crystal & symmetry & system & theory & remark & result & experiment \\
\hline
rhombohedral ZnFe$_5$O$_8$ & R3m & - & r2SCAN+U & - & magnetic moment per atom 1.00 μ_B/atom & Zn0.5Fe2.5O4 (alloy, spinel, Fd-3m): saturation moment per atom 0.829 μB \\
GdCr2Ge2 & I4/mmm & - & r²SCAN & - & mean atomic volume 18.3 Å^3/atom & - \\
Co4B6O13 & I-43m & - & r2SCAN+U & - & magnetic moment per atom 0.00 μ_B/atom & - \\
Mg2TeSe & P-6m2 & - & HSE & - & theoretical E$_g$ (direct) 2.16 eV & - \\
cubic LaB$_{12}$ & Fm$\bar{3}$m & - & GGA-PBE & - & magnetic moment per atom 0.00 μ_B/atom & - \\
Ba3SrI8 & I4/mmm & - & r²SCAN & - & mean atomic volume 46.9 Å^3/atom & - \\
NaAlSi3O8 & P-4 & - & r²SCAN & - & optical dielectric constant calculated with r2SCAN 2.24 & - \\
rhombohedral K$_3$Ac$_2$Ta$_3$O$_{12}$ & R3 & - & HSE & - & magnetic moment per atom 0.00 μ_B/atom & - \\
baddeleyite-type LuOF & - & - & r²SCAN & - & mean atomic volume 13.3 Å^3/atom & - \\
orthorhombic Cr$_2$NiSi$_6$ & C222 & - & GGA-PBE & - & mean atomic volume 12.2 Å^3/atom & - \\
orthorhombic BaCoN & Cmcm & double counting: following, kelvin: 600 & PBEsol+DMFT at 600 K, paramagnetic & - & paramagnetic DMFT band gap 0.0 eV; mass renormalisation factor within DMFT 4.0; linear specific-heat coefficient γ (DMFT, per f.u.) 44.7 mJ/(mol K²); max. long-lived local moment m$_z$ (DMFT, PM phase) 1.2 μB; maximum instantaneous local moment along a single axis (DMFT) 1.77 μB & - \\
Hf2TiO6 & P21/c & no spin & HSE & - & ΔH$_f$ -3.44 eV/atom & - \\
triclinic RuSi$_2$BP$_5$ & P1 & - & GGA-PBE & - & mean atomic volume 15.4 Å^3/atom & - \\
cubic Sr$_2$AuAs & Fm$\bar{3}$m & - & r²SCAN & - & mean atomic volume 27.5 Å^3/atom & - \\
orthorhombic Pb$_2$AuBr$_3$F$_2$ & Cmcm & - & r2SCAN+rVV10 & - & mean atomic volume 23.9 Å^3/atom & - \\
tetragonal SrPa$_2$O$_6$ & I4/mmm & - & DD-r2SCANH with spin-orbit coupling & - & theoretical VBM–CBM gap 4.26 eV & - \\
Chevrel-type NaMo$_6$S$_8$ & - & - & r²SCAN & - & magnetic moment per atom 0.00 μ_B/atom & - \\
DyPtAuIn & P42/mmc & - & GGA-PBE & 4f levels left out & theoretical VBM–CBM gap 0.00 eV & - \\
orthorhombic NaBiCu$_2$O$_4$ & Imm2 & - & a study of an altermagnet's splitting in HSE06 (with r2SCAN's k-mesh correction) & - & average altermagnetic splitting ⟨ΔE⟩ from HSE06 0.043 eV & - \\
Ba3BiO3Br3 & Pnma & - & r2SCAN+rVV10 & - & mean atomic volume 27.2 Å^3/atom & - \\
Ti2Co4SnSi & R-3m & - & GGA-PBE & - & magnetocrystalline anisotropy field μ_0H_A (PBE, self-consistent) 1.1 T; hardness parameter √(K/(μ_0M_s²)) in self-consistent PBE 1.12; theoretical (BH)_max limit from self-consistent PBE calculations 41 kJ/m³; magnetization μ_0M (PBE) 0.45 T & - \\
tetragonal Ba$_5$Ge$_2$Bi & I4/mcm & - & r²SCAN & - & mean atomic volume 40.2 Å^3/atom & - \\
monoclinic NaMnF$_4$ & C2/c & - & r2SCAN+U+rVV10 & - & mean atomic volume 11.9 Å^3/atom & NaMnF4 (P21/c): volume 12.81 Å³/atom (diffraction) \\
tetragonal Ba$_2$TiO$_4$ & I4/mmm & - & r2SCAN+rVV10 & - & theoretical VBM–CBM gap 2.20 eV & - \\
hexagonal Hg$_2$CdF$_6$ & P$\bar{6}$2m & - & HSE & - & theoretical E$_g$ (direct) 3.31 eV & - \\
MnHfO3 & R-3c & - & r2SCAN+U & - & magnetic moment per atom 0.00 μ_B/atom & - \\
rhombohedral Cs$_4$KLiFe$_2$F$_{12}$ & R$\bar{3}$m & element: Fe & PET-OMat, harmonic (on a structure that the potential relaxed and DFT didn't) & - & minimum optical mode frequency at Γ from a machine-learning force field (MLFF, imaginary modes negative) 38 1/cm; maximum phonon frequency at Γ from a machine-learned interatomic potential (no NAC) 529 1/cm; lowest cell-doubling zone-boundary phonon frequency (MLIP, imaginary modes shown as negative) 20 1/cm; largest imaginary phonon frequency from a machine-learning potential (given as negative, 0 if none) 0 1/cm; highest phonon frequency from a machine-learned interatomic potential 529 1/cm; average vibrational frequency calculated with a machine-learned force field 200 1/cm & - \\
monoclinic AgPS$_3$ & C2/m & - & r2SCAN+D4 & - & theoretical E$_g$ (direct) 1.89 eV & - \\
BaLuCuSe3 & Cmcm & - & HSEsol & - & magnetic moment per atom 0.00 μ_B/atom & - \\
Sr2NiSiO5 & P4/mmm & - & r2SCAN, at 300 K with vibrations & - & equilibrium volume at 300 K (r2SCAN + phonons) 11.30 Å^3/atom & - \\
Ti3Tc & Fm-3m & no spin & r²SCAN & - & mean atomic volume 15.8 Å^3/atom & - \\
Mg3CdS4 & P-43m & - & HSEsol & - & mean atomic volume 22.9 Å^3/atom & - \\